{"compound": "CrMoP2", "space_group": "P-6m2", "system": "P-6m2 order with 19% unlike pairs", "method": "PET-OMat-S (machine-learned potential)", "cell volume per atom [Å³ per atom]": 13.5}
{"compound": "Y2NiZn", "space_group": "P4/mmm, no. 123", "method": "r²SCAN-L", "cell volume per atom [Å³ per atom]": 20.8}
{"compound": "LiC2S2", "space_group": "C2/m, no. 12", "method": "hybrid DFT (HSE06)", "cell volume per atom [Å³ per atom]": 19.0}
{"compound": "TaW2MoSe8", "space_group": "Imm2, no. 44", "method": "r²SCAN+D3(BJ)", "cell volume per atom [Å³ per atom]": 20.8}
{"compound": "ZrRhAl", "space_group": "P-62m", "method": "DFT (r2SCAN)", "cell volume per atom [Å³ per atom]": 17.2}
{"compound": "ordered SnCd0.5Zn0.5Se2", "space_group": "I-42m, no. 121", "method": "DFT (r2SCAN)", "cell volume per atom [Å³ per atom]": 31.3}
{"compound": "GeIn4STe6", "space_group": "P-3m1", "system": "-1% biaxial strain in the (0001) plane", "method": "rev-vdW-DF2", "cell volume per atom [Å³ per atom]": 29.1}
{"compound": "MgCd3S3Te", "space_group": "P3m1", "method": "DFT-PBEsol", "cell volume per atom [Å³ per atom]": 26.5}
{"compound": "ordered In0.6Ga0.4As", "space_group": "C2, no. 5", "system": "-1.2% equibiaxial strain in (100)", "method": "DFT-PBEsol", "cell volume per atom [Å³ per atom]": 25.6}
{"compound": "Ti6PtIn", "space_group": "Pm-3, no. 200", "system": "at p = 1.5 GPa", "method": "r²SCAN+SOC", "cell volume per atom [Å³ per atom]": 16.6}
{"compound": "Sr3Ni2O5", "space_group": "Cmmm", "method": "rigid-ion Morse (force field)", "remark": "doubtful: it relaxed to a cell whose proportions differ from the given one's by over 8%", "cell volume per atom [Å³ per atom]": 14.0}
{"compound": "NiAu5In4", "space_group": "C2/m, no. 12", "method": "TM", "cell volume per atom [Å³ per atom]": 19.8}
{"compound": "ordered ZrS0.2Se1.8", "space_group": "P3m1, no. 156", "system": "at p = 4.5 GPa", "method": "r²SCAN+D3(BJ)", "cell volume per atom [Å³ per atom]": 22.9}
{"compound": "Nb8Ru3Zn", "space_group": "P4/mmm, no. 123", "method": "DFT (r2SCAN)", "cell volume per atom [Å³ per atom]": 16.6}
{"compound": "Pb2HfSe4", "space_group": "I4/mmm, no. 139", "method": "DFT (r2SCAN)", "cell volume per atom [Å³ per atom]": 28.9}
{"compound": "Hf3As4", "space_group": "C2/m, no. 12", "method": "PET-MAD-S 1.6 (machine-learned potential)", "cell volume per atom [Å³ per atom]": 21.5}
{"compound": "Sr2Ge3Se8", "space_group": "C2/m, no. 12", "system": "at p = 2 GPa", "method": "DFT (r2SCAN)", "cell volume per atom [Å³ per atom]": 26.0}
{"compound": "divanadium carbide", "space_group": "Pnma, no. 62", "method": "DFT-PBEsol", "cell volume per atom [Å³ per atom]": 10.7, "measured": "V2C (Pbcn): volume 10.99 Å³/atom (diffraction)"}
{"compound": "Hf5Ga2Ge3", "space_group": "R-3m, no. 166", "method": "DFT (r2SCAN)", "cell volume per atom [Å³ per atom]": 20.2}
{"compound": "Al3P2Sb", "space_group": "Immm, no. 71", "method": "DFT-PBEsol", "cell volume per atom [Å³ per atom]": 18.3}
{"compound": "Ta8Nb2Pt", "space_group": "C2/m, no. 12", "method": "PET-OMat-S (machine-learned potential)", "cell volume per atom [Å³ per atom]": 18.0}
{"compound": "BaCdBiF", "space_group": "P4/nmm", "method": "DFT-PBEsol", "cell volume per atom [Å³ per atom]": 26.0}
{"compound": "Na2ZnSiTe4", "space_group": "I-4, no. 82", "method": "optB88-vdW+U", "cell volume per atom [Å³ per atom]": 32.7}
{"compound": "Li3PO4", "space_group": "I-42m", "method": "DFT (r2SCAN)", "cell volume per atom [Å³ per atom]": 9.5, "measured": "Li3PO4 (Pnma): volume 9.83 Å³/atom (diffraction)"}